DFT results

Ba2Sr3SnS6 (C2) / PBE0 / calculated energy gap: 3.44 eV
FrLiMgTe2 (I-4m2), neutral V_Li defect, supercell of 25 atoms / PBEsol (remark: doubtful: the moment doesn't fit the electron count, so bands are partly filled on this k-mesh) / net spin magnetization integrated over the cell: 0.809 μ_B / maximum local spin moment: 0.073 μ_B
Ca3IrIn3Ge2 (P31m) / BEEF-vdW / DOS within ~0.4 eV of EF: 0.532 states/eV per atom
TbCuSb2 (P4/nmm) / PBEsol / spin polarization around the Fermi energy: -83.84 % / maximum local spin moment: 5.831 μ_B [experiment: ordered moment 7.8 μB (for Tb, at 1.4 K, by neutron diffraction, on a powder)]
Ru2PtNiAl4 (R-3m), (11-20)-oriented surface, 6.3 Å slab / HSE06 / work function: 4.84 eV
ordered GaTe0.75S0.25 (P-3m1), Cd_Ga defect (site 2 of 4), 1 of 24 replaced / SG4 / calculated occupied-unoccupied gap: 0.000 eV
W2V2S5Te3 (Pm) / r²SCAN+D3(BJ) / R(589 nm): 40.06 % / index of refraction n for 589 nm light: 3.815 / absorption index k at 589 nm: 1.509 / index of refraction n for 193 nm light: 1.611 / absorption index k at 193 nm: 1.949
Pt2PdCu3 (P4/mmm), (110)-oriented surface, 3.9 Å slab / PBEsol / DOS within ~0.2 eV of EF: 1.207 states/eV per atom